DFT results

compound; symmetry; case; theory; remark; result; experiment
fluorite-type LuH2; -; -; WC; -; "electronic density of states near the Fermi level (within about 0.2 eV) 0.196 states/eV per atom; ⟨v_F⟩ 7.106 10⁵ m/s"; -
SrMn2As2; P-3m1; at the lattice parameters of SrMn2P2; r2SCAN; -; "electronic density of states near the Fermi level (within about 0.2 eV) 0.617 states/eV per atom; spin polarization P close to the Fermi level -8.97 %; maximum atom-resolved spin moment 2.746 μ_B"; unstrained SrMn2As2 (trigonal CaAl2Si2-type, P-3m1): ordered moment 3.6 μB (for Mn, neutron diffraction)
Co2CS; Pmn21; -1% biaxial strain in the (010) plane; LDA; -; electronic density of states near the Fermi level (within about 0.2 eV) 0.742 states/eV per atom; -
FeCoNi; Imm2; under uniaxial strain of +3% in the [010] direction; revTPSS; -; "electronic density of states near the Fermi level (within about 0.2 eV) 0.993 states/eV per atom; ⟨v_F⟩ 2.721 10⁵ m/s; spin polarization P close to the Fermi level -63.24 %; maximum atom-resolved spin moment 2.485 μ_B"; -
NiPtGeSi; Pmn2_1; -; PW91; -; electronic density of states near the Fermi level (within about 0.2 eV) 0.303 states/eV per atom; -
Sr2ZrRuO6; I4/m; ε_biax = -4.5% in the (001) plane; PBEsol; doubtful: the average over energy may be far from the value at the Fermi level itself, and can even change the other way; electronic density of states near the Fermi level (within about 0.2 eV) 0.294 states/eV per atom; -
Nb2WCN2; P3m1; -; r2SCAN; -; electronic density of states near the Fermi level (within about 0.2 eV) 0.162 states/eV per atom; -
TiTaSiGe; Pmm2; -; PBEsol; -; electronic density of states near the Fermi level (within about 0.2 eV) 0.501 states/eV per atom; -
ordered Hf0.75Zr0.25N; Imm2; under uniaxial strain of -2% in the [010] direction; PBE; -; "electronic density of states near the Fermi level (within about 0.2 eV) 0.230 states/eV per atom; E_strained − E_unstrained 7.536 meV atom⁻¹; uniaxial stress (tension positive) -10.32 GPa"; -
TiNiSi2; P4/mmm; -; BLYP; -; "electronic density of states near the Fermi level (within about 0.2 eV) 0.508 states/eV per atom; ⟨v_F⟩ 4.009 10⁵ m/s"; -
delta1-MoN; -; under uniaxial strain of -1% in the [1-100] direction; AM05; -; "electronic density of states near the Fermi level (within about 0.2 eV) 0.530 states/eV per atom; ⟨v_F⟩ 6.448 10⁵ m/s"; -
antiperovskite Cr3GaN; Pm-3m; -; PBEsol; -; "electronic density of states near the Fermi level (within about 0.2 eV) 1.000 states/eV per atom; G_Hill 126.9 GPa; Hill-averaged Young's modulus 327.8 GPa; elastic stiffness c11 523.1 GPa; elastic stiffness c12 131.2 GPa; elastic stiffness c44 94.24 GPa"; -
Al2TeS; Fmmm; at 3 GPa; r2SCAN; -; electronic density of states near the Fermi level (within about 0.2 eV) 0.111 states/eV per atom; -
Fe2PtNi; Pmmm; ε_biax = +2% in the (001) plane; PBEsol; -; "electronic density of states near the Fermi level (within about 0.2 eV) 0.658 states/eV per atom; ⟨v_F⟩ 3.974 10⁵ m/s; spin polarization P close to the Fermi level -46.99 %; maximum atom-resolved spin moment 2.738 μ_B; E_strained − E_unstrained 12.81 meV atom⁻¹; mean in-plane stress σ_∥ (positive = tensile) 8.348 GPa"; -
MoSn2S6; C2/m; -3.6% biaxial strain parallel to (001), zero out-of-plane strain; LDA; doubtful: the run may have ended in a false, metastable or unconverged electronic or spin state; "electronic density of states near the Fermi level (within about 0.2 eV) 0.480 states/eV per atom; spin polarization P close to the Fermi level 11.45 %; maximum atom-resolved spin moment 0.301 μ_B"; -
ZrNbCN; Pmm2; -; PW91; -; "electronic density of states near the Fermi level (within about 0.2 eV) 0.782 states/eV per atom; ⟨v_F⟩ 2.959 10⁵ m/s"; -